When BaTiS₃ (No. 99) is calculated with SOGGA (remark: doubtful), the bulk modulus is 83 GPa. Experimentally, BaTiS3 (P63/mmc) has a bulk modulus of 55.4 GPa (powder, synchrotron XRD in a diamond anvil cell).
When Nb₃Ti₂Mo₂ (No. 166) is calculated with PET-OMAD-S (machine-learned potential), the bulk modulus is 153 GPa.
When InGa3N4 (R3m) (on the lattice of InAl3N4) is calculated with DFT-r2SCAN, the bulk modulus is 233 GPa.
We ran PET-MAD-S 1.6 (machine-learned potential) on BaMgBiF (P4/nmm) and found that its bulk modulus is 37 GPa.
When Mg₂Pb₂SnSe₅ (No. 139) is calculated with PET-OMAD-S (machine-learned potential), the bulk modulus is 49 GPa.
We ran PET-OMAD-S (machine-learned potential) on In₅AlP₄Sb₂ (No. 156) (fixed In₅AlAs₄Sb₂ cell) and found that its bulk modulus is 40 GPa.
We ran GFN1-xTB (tight binding) on 4H-SiC (No. 186) and found that its bulk modulus is 204 GPa. Experimentally, it has a bulk modulus of 220 GPa (4H, 300 K, adiabatic, from measured elastic constants).
When Ti₅Cu₆Al (No. 71) is calculated with DFT-PBEsol, the bulk modulus is 143 GPa.
We ran DFT-HSE06 on YScTl₂S₄ (No. 10) and found that its bulk modulus is 51 GPa.
We ran DFT-HSE06 on NiPd3 (Cmmm) (on the lattice of PtPd3) and found that its bulk modulus is 135 GPa.
We ran DFT-r2SCAN on Re5Fe3 (Cmmm) and found that its bulk modulus is 357 GPa.
When Fe6AlSnC2 (Fm-3m) is calculated with DFT-PBEsol, the bulk modulus is 261 GPa.
We ran SevenNet-0+D3(BJ) (machine-learned potential) on Rb₂SnSb₂ (No. 72) and found that its bulk modulus is 14 GPa.
When TaMoCo₅Ru (No. 123) is calculated with MACE-MPA-0 (machine-learned potential), the bulk modulus is 243 GPa.
When CuAu-ordered In₀.₅Ga₀.₅Sb is calculated with DFT-PBEsol, the bulk modulus is 47 GPa.
We ran DFT-PBEsol on HfZr₂Pt₄Ge₄ (No. 71) (fixed HfZr₂Ni₄Ge₄ cell) and found that its bulk modulus is 344 GPa.